Calculated properties

Task: estimate the optPBE-vdW result for paraelectric barium aluminate ((0001) biaxial strain, ε = -2.4%).
Answer: cell volume per atom 14.7 A^3/atom
In the lab, unstrained BaAl2O4 (P6322) shows a volume of 14.88 Å³/atom (diffraction).

Task: estimate the HSE result for Hf3Ru4Zn (R-3m) (+3% biaxial strain in the (0001) plane).
Answer: cell volume per atom 16.6 A^3/atom